Calculations on CsCl-type TiFe with GGA-PBE (remark: doubtful) yield an average DOS within approximately ±0.2 eV of the Fermi level of 0.295 states/eV per atom and an average Fermi velocity of 4.101 10⁵ m/s. Calculations on Ga2AlSb3 in P3m1, #156 with HSE06@PBE yield a calculated band-gap energy of 1.07 eV. With HSE06@PBE, we obtain for SiGe2N4 in P21/m (+1.5% shear strain between [001] and [010]) a calculated band-gap energy of 4.11 eV. With rSCAN, we obtain for Hf2Ni2Al in P4/mbm, #127 (+1.6% biaxial strain in the (001) plane) a calculated band-gap energy of 0.00 eV. Calculations on Ti3C2Si in P63/mmc with DFT-LDA yield an average volume per atom of 11.5 A^3/atom. In experiments on it, the volume is 11.89 Å³/atom (diffraction). With GGA-PBE, we obtain for Al6PAs5 in P3m1, #156 a hole eff. mass (directional harmonic avg.) of 0.268 m_e. With revPBE, we obtain for CdPbSSe in R3m, #160 a hole eff. mass (directional harmonic avg.) of 0.528 m_e. Calculations on GaAlNAs in Pmm2, #25 (+5.4% shear strain between [001] and [100]) with PET-MAD-S 1.6 (machine-learned potential) yield a strain energy of 11.58 meV atom⁻¹ and a τ of 4.282 GPa. Calculations on YSc2Ga3N6 in C2/m, #12 (on the lattice of YSc2In3N6) with GGA-PBEsol yield a calculated band-gap energy of 0.00 eV. With GFN1-xTB (tight binding), we obtain for h-BN in P63/mmc, #194 (-1% uniaxial strain along [1-100]) a strain energy of 2.244 meV atom⁻¹ and an axial stress under uniaxial loading (tensile positive) of -7.873 GPa. Calculations on CsCl-type IrAl with GGA-PBEsol yield an average DOS within approximately ±0.2 eV of the Fermi level of 0.230 states/eV per atom, a Hill shear modulus of 98.54 GPa, a VRH-averaged elastic modulus E of 261.0 GPa, a single-crystal elastic constant C11 of 326.3 GPa, a single-crystal elastic constant C12 of 208.0 GPa and a single-crystal elastic constant C44 of 138.7 GPa. With GGA-PBE, we obtain for GeBi3SbS7 in P3m1, #156 (-3% biaxial strain in the (0001) plane) a hole eff. mass (directional harmonic avg.) of 0.448 m_e.